Simulation summary

* Sc3AlN4 [R-3m], -1.5% uniaxial strain along [11-20]: PET-OMat-S (machine-learned potential) volume 10.7 Å^3/atom
* Al2LaLuO6 [P4/mmm], 2 GPa: PET-OMAD-S+D3(BJ) (machine-learned potential) volume 10.1 Å^3/atom
* AlB3N3P [Pmm2]: GFN1-xTB (tight binding) volume 11.7 Å^3/atom
* CdNdPd [P-62m]: PBEsol volume 22.3 Å^3/atom
* CdI2-type HfSe2, under biaxial strain of +1.6% in the (0001) plane: PBE+D3(BJ) volume 24.8 Å^3/atom
* Si4Ta5TiZr2 [Cmm2]: r2SCAN volume 16.7 Å^3/atom
* ordered CdS0.25Se0.25Te0.5 [R3m], under biaxial strain of +1.5% in the (0001) plane: PET-OMat-S+D3(BJ) (machine-learned potential) volume 31.2 Å^3/atom
* Ba3O9SnTi2 [Cmmm], 10 GPa: CHGNet 0.3.0+D3(BJ) (machine-learned potential) volume 12.7 Å^3/atom
* Ag3Pt [P2/m]: EAM (force field) volume 16.4 Å^3/atom
* AlSb: PBEsol volume 29.3 Å^3/atom; vs observed: volume 28.86 Å³/atom (diffraction)
* ordered TaW0.5Mo0.5Se4 [Imm2]: r²SCAN+rVV10 volume 21.6 Å^3/atom
* Au4BGd [P6/mmm]: PBE+U volume 18.5 Å^3/atom
* LiNbO3 [P4mm]: PET-MAD-S 1.6 (machine-learned potential) volume 12.6 Å^3/atom; vs observed: LiNbO3 (R3c): volume 10.62 Å³/atom (300 K, diffraction)
* C3Mo2N4Ti5 [Cm], under biaxial strain of +1.5% in the (001) plane: PBEsol volume 9.8 Å^3/atom
* LaNb2O8Y [P2], under biaxial strain of -0.75% in the (100) plane: PET-OMat-S (machine-learned potential) volume 13.3 Å^3/atom
* CrGaI2S2 [Pmm2]: rev-vdW-DF2 volume 26.2 Å^3/atom
* Cs2F6LiTi [Fm-3m], 3 GPa: PET-OMat-S (machine-learned potential) volume 15.5 Å^3/atom
* CsGaOSe [Pmm2]: PBE volume 26.7 Å^3/atom
* W2S3Te [Imm2], +1.6% biaxial strain in the (010) plane: PBE+D3(BJ) volume 19.9 Å^3/atom
* ordered InP0.75As0.25 [Amm2], [001] axis strained uniaxially by +1%: PBEsol volume 26.2 Å^3/atom
* ordered Ir2Ge0.5Si0.5 [R-3m]: PBEsol volume 15.1 Å^3/atom
* O6PbRu2Ti [R3]: CHGNet 0.3.0 (machine-learned potential) volume 12.1 Å^3/atom
* RbP2BiSe6 [P21]: PET-OMat-S (machine-learned potential) volume 30.7 Å^3/atom
* ordered RuGe0.75Si0.25 [R3], under biaxial strain of -1% in the (0001) plane: PET-MAD-S 1.6+D3(BJ) (machine-learned potential) volume 13.7 Å^3/atom
* AlV [P-6m2]: MACE-MPA-0 (machine-learned potential) volume 14.6 Å^3/atom
* Fe5GeO14Y3 [P3]: PBE+U volume 12.6 Å^3/atom
* Cl2Mn [C2/m]: rev-vdW-DF2 volume 22.2 Å^3/atom
* ClLiO4 [Cmcm]: MACE-MPA-0 (machine-learned potential) volume 13.7 Å^3/atom; vs observed: ClLiO4 (Pnma): volume 11.91 Å³/atom (173 K, diffraction)
* CHfNNb [R3m]: CHGNet 0.3.0 (machine-learned potential) volume 11.7 Å^3/atom
* Hf3Nb3Al2C4 [P-3m1], +0.75% uniaxial strain along [0001]: PBE volume 14.5 Å^3/atom
* Al2PAs [R3m], at 1.5 GPa: PET-MAD-S 1.6 (machine-learned potential) volume 21.3 Å^3/atom
* O2Sn [I4/m], [001] axis strained uniaxially by +1.6%: PBE volume 15.8 Å^3/atom; vs observed: unstrained O2Sn (P42/mnm): volume 11.91 Å³/atom (diffraction)